Calculated properties

Hf2Sn2S5Se3 (P3m1), iodine incorporated on the sulfur sublattice (IS) (site 4 of 5), site fraction 1/15
functional: HSE06+D3(BJ)
calculated occupied-unoccupied gap: 0.000 eV

CaYO4 (Cm), phosphorus incorporated on the oxygen sublattice (PO) (site 2 of 4), 25% P substitution
functional: AM05
electronic density of states near the Fermi level (within about 0.4 eV): 0.322 states/eV per atom

ScAsTe (P4/nmm), phosphorus incorporated on the arsenic sublattice (PAs), site fraction 1/8
functional: BEEF-vdW
remark: doubtful: it includes the strain energy of another functional's geometry
ΔE_sub: 0.1 eV

Pt2TeSe (P-6m2)
functional: SCAN
electronic density of states near the Fermi level (within about 0.4 eV): 0.537 states/eV per atom

Ti2CrIr (Fm-3m), rhodium incorporated on the iridium sublattice (RhIr), site fraction 1/8
functional: PBEsol
lattice constant a: 6.060 Å
mean dopant–neighbour distance over the 8 closest atoms: 2.624 Å
volume change per atom: -0.078 %

NaLiAg4Cl6 (Cmmm)
functional: PET-OMat-S+D3(BJ) (machine-learned potential)
atomic volume: 20 Å³/atom

W2RuSe4 (P-1)
functional: vdW-DF2
remark: doubtful: it includes the strain energy of another functional's geometry
enthalpy of formation: -0.3 eV per atom

GeSiCSn (Pmm2), (100)-oriented surface, d_slab = 16.2 Å
functional: LDA
remark: doubtful
workfunction: 4.9 eV

ScIrCoGa (F-43m), zirconium incorporated on the scandium sublattice (ZrSc), site fraction 1/8
functional: PBEsol
ΔE_sub: 0.2 eV

Ca2LaIr (Pnma), (100)-oriented surface, d_slab = 11.3 Å
functional: PBEsol
workfunction: 2.9 eV

ScV2B6 (P6/mmm), (10-10)-oriented surface, d_slab = 9.1 Å
functional: HSE06
calculated energy band gap: 0.0 eV

RbBeI3 (C2/m), (001) surface, 18.0 Å film
functional: r2SCAN
surface formation energy: 0.1 J m-2

CuGaSn3O8 (Cm), neutral copper antisite on the tin site (CuSn) (site 1 of 2), relative to the pure elements, supercell of 26 atoms
functional: r2SCAN
formation energy: 3.0 eV

Al6PAs4Sb (Pm), germanium incorporated on the antimony sublattice (GeSb), site fraction 1/4
functional: TASK
calculated largest spacing between adjacent energy levels near the Fermi level: 1.356 eV
calculated occupied-unoccupied gap: 0.000 eV

Ba2Cu2CoO2S2 (I4/mmm)
functional: HSE12
highest spin moment of any atom: 2.668 μ_B
expt.: ordered moment 4.45 μB (for Co, powder neutron diffraction)

Ba2In5Al3 (C222), Sn substituting for Al (5-fold site), 1 in 9
functional: HSE06
electronic density of states near the Fermi level (within about 0.4 eV): 0.248 states/eV per atom

Zr5Ge2Sb (Fmmm), neutral Zr interstitial, 32-atom cell, from the pure elements
functional: PBEsol
formation energy: 4.1 eV

Mn2SnF6 (P-31m), (11-20)-oriented surface, d_slab = 8.3 Å
functional: HSE06
valence band maximum below the vacuum level: 6.5 eV

Hf5NbRu6 (Immm), neutral Hf vacancy (site 2 of 3), 24-atom cell
functional: r2SCAN
electronic density of states near the Fermi level (within about 0.4 eV): 0.265 states/eV per atom

YPdTl (P31m), neutral palladium antisite on the thallium site (PdTl), 27-atom supercell
functional: r2SCAN
electronic density of states near the Fermi level (within about 0.4 eV): 0.594 states/eV per atom

BaCaNi2Si2 (P4mm), copper incorporated on the nickel sublattice (CuNi), site fraction 1/8
functional: r2SCAN
electronic density of states near the Fermi level (within about 0.4 eV): 0.641 states/eV per atom

ScAg2O4 (I41/a)
functional: SevenNet-0 (machine-learned potential)
atomic volume: 12 Å³/atom

CoNi2 (I41/amd), (001) surface, 10.3 Å film
functional: r2SCAN
highest spin moment of any atom: 2.156 μ_B

CaBi, (10-10)-oriented film, roughly 13 Å in thickness, outermost Ca sites occupied by Ba
functional: r2SCAN
calculated energy band gap: 0.0 eV

PdNb2Se3S3 (Cm)
functional: r2SCAN
electronic density of states near the Fermi level (within about 0.4 eV): 0.165 states/eV per atom

YLuSc2Ta4O16 (C2)
functional: r2SCAN
atomic volume: 12 Å³/atom

Ir3CuAl4 (P4/mmm), (110)-oriented surface, d_slab = 10.5 Å
functional: HSE06
remark: doubtful: it includes the strain energy of another functional's geometry
surface formation energy: 1.9 J m-2

Ta4IrC2 (Cmcm), neutral tantalum antisite on the iridium site (TaIr), 42-atom supercell
functional: rev-vdW-DF2
electronic density of states near the Fermi level (within about 0.4 eV): 0.462 states/eV per atom

ZnGaNO (Pca21), titanium incorporated on the gallium sublattice (TiGa), site fraction 1/8
functional: PBEsol
remark: doubtful
ΔE_sub: -1.3 eV

Pd5Cu4 (I4/mmm), (101)-oriented surface, d_slab = 6.7 Å
functional: r2SCAN+SOC
electronic density of states near the Fermi level (within about 0.2 eV): 0.831 states/eV per atom

Zr3O4 (Fmmm)
functional: PBEsol
atomic volume: 12 Å³/atom

Lu5Ga3O (Fmmm), neutral vacant gallium site (VGa) (9-fold site), 36-atom supercell
functional: r2SCAN
electronic density of states near the Fermi level (within about 0.4 eV): 0.495 states/eV per atom